Compound	Symmetry	Case	Method	Remark	Result	experiment
Mo3RuCo2Si3	P3m1	-	PET-OMat-S (machine-learned potential)	-	minimum optical phonon frequency ω_min at the Γ point (imaginary modes negative) 39.74 cm-1	-
CoPdNi	P3m1	-	PBEsol	-	V/N 12.0 Å³/atom	-
GaB3N2As2	Pmm2	P = 8 GPa	HSEsol	-	calculated smallest direct gap 1.250 eV	-
Zn2SeTe	R3m	+1% uniaxial strain along [0001]	PBEsol	-	calculated bandgap energy 0.46 eV	unstrained ZnSe0.5Te0.5 (alloy, F-43m): band gap 2.3 eV
rock-salt lithium chloride	-	+1% [111] uniaxial strain	PET-MAD-S 1.6 (machine-learned potential)	-	V/N 16.9 Å³/atom	unstrained LiCl (Fm-3m): volume 17.00 Å³/atom (diffraction)
scandium aluminate	R3c	+1.2% [11-20] uniaxial strain	PBE	doubtful	CBM effective mass 2.75 m_0	-
scandium tantalate	P-4m2	-	PBEsol	-	V/N 10.4 Å³/atom	-
TaP4	P4/mmm	-	r2SCAN	-	volumetric mass density 6.078 g cm⁻³; mean NN distance 2.292 Å; lattice parameter a 5.070 Å; c-axis lattice parameter 3.240 Å; ⟨dNN⟩ (P site, 5-fold coordination) 2.492 Å	-
In3NPAs	P3m1	-	PBE	-	V/N 23.7 Å³/atom	-
PtOS	P3m1	-	vdW-DF	without LO-TO splitting	highest phonon wavenumber at q = 0 (without LO–TO splitting) 424 cm-1	-
Ge2Sc2S5	-	sheet	PBE	-	ionization potential (IP) 6.08 eV	-
FePtAuNi	Pmmm	at 4 GPa	PBE	-	longest Ni–neighbour distance in the first coordination sphere 2.751 Å; (V − V0)/V0 -2.044 %	-
barium carbide	R-3m	-	PBEsol	-	energy difference ΔE with respect to the I4/mmm phase 29.57 meV/atom	-
ScAl5N6	P3m1	-	HSE06	-	calculated smallest direct gap 4.342 eV	-
Mg2ZnO3	Immm	under biaxial strain of -2% in the (010) plane	PBE	-	V/N 9.6 Å³/atom	-
ThCr2Si2-type BaNi2As2	-	+3% [001] uniaxial strain	PBEsol	-	c-axis lattice parameter 12.11 Å; volumetric mass density 6.935 g cm⁻³; mean NN distance 2.537 Å; shortest center-to-vertex distance in the Ni coordination polyhedron 2.328 Å; longest Ni–neighbour distance in the first coordination sphere 2.328 Å; mean lateral strain ε_lat -1.237 %	unstrained BaNi2As2 (I4/mmm): a = 4.112, c = 11.54 Å
Ga4Br7	R-3m	(0001) biaxial strain, ε∥ = +1.5%, ε⊥ = 0	r2SCAN	-	calculated smallest direct gap 2.362 eV	-
HfO2	P42/nmc	at 2 GPa	PBE	-	minimum optical phonon frequency ω_min at the Γ point (imaginary modes negative) 61.99 cm-1	-
TaVO5	C2/m	-	PBEsol	-	lattice parameter a 10.42 Å; lattice parameter b 5.094 Å; c-axis lattice parameter 10.21 Å; volumetric mass density 4.365 g cm⁻³; mean NN distance 1.825 Å; conventional-cell β 118.8 deg	-
Hf4CN3	Cmmm	on the lattice of Ti4CN3	PBEsol	-	near-Fermi-level density of states (DOS, window half-width ≈ 0.2 eV) 0.206 states/eV per atom	-
YGa3N4	Pm	-	PBE	without LO-TO splitting	highest phonon wavenumber at q = 0 (without LO–TO splitting) 684 cm-1	-
BiSeCl	Pnma	+1.12% shear strain between [010] and [001]	HSE06@PBE	-	calculated smallest direct gap 2.418 eV	-
GeSi6C7	R3m	P = 3 GPa	vdW-DF-cx	-	near-Fermi-level density of states (DOS, window half-width ≈ 0.4 eV) 0.204 states/eV per atom	-
InGaAl4As6	C222	-	PBEsol	-	hole effective mass (harmonic mean over directions) 0.180 m_0	-
15R-SiC	R3m	+0.5% uniaxial strain along [0001]	GFN1-xTB (tight binding)	-	V/N 11.3 Å³/atom	unstrained SiC (P3m1): volume 10.35 Å³/atom (diffraction)
La3TaO7	Cmmm	under biaxial strain of +1% in the (001) plane	HSE06@PBE	-	calculated bandgap energy 5.28 eV	unstrained La3TaO7 (orthorhombic weberite, Cmcm): band gap 4.6 eV
YInN2	P21/m	under biaxial strain of +3% in the (010) plane	HSE06@PBE	-	calculated bandgap energy 1.16 eV	-
hcp rhenium	-	P = 5 GPa	PET-OMAD-S (machine-learned potential)	-	V/N 14.3 Å³/atom	Re (P63/mmc) at ambient pressure: volume 14.71 Å³/atom (diffraction)
Sc4InN5	R-3m	-	PBE	-	calculated smallest direct gap 1.406 eV	-
Rb3HI2	P4/mmm	-	GW (G0W0@PBE)	-	calculated bandgap energy 5.26 eV	-
chalcopyrite copper indium diselenide	-	+0.8% [110] uniaxial strain	PBEsol	-	V/N 24.2 Å³/atom	unstrained CuInSe2 (I-42d): volume 24.30 Å³/atom (293 K, diffraction)
SmScIr4	F-43m	-	PET-OMat-S (machine-learned potential)	-	GH 78.64 GPa; Young's modulus E in the Hill approximation 208.4 GPa; elastic stiffness c11 276.9 GPa; elastic stiffness c12 158.9 GPa; elastic stiffness c44 95.33 GPa	-